Calculated properties

Q: What does LDA give for LiBeAs in P4/nmm (uniaxially strained by +2% along [100])?
A: The mean atomic volume is 13.9 Å3/atom.
Measurements on unstrained LiBeAs (P4/nmm) find a volume of 14.57 Å³/atom (diffraction).

Q: What does r2SCAN give for L12 AuCu3 (uniaxially strained by +3% along [001])?
A: The mean atomic volume is 13.1 Å3/atom.
Experimentally, unstrained AuCu3 (Pm-3m) has a volume of 13.08 Å³/atom (diffraction).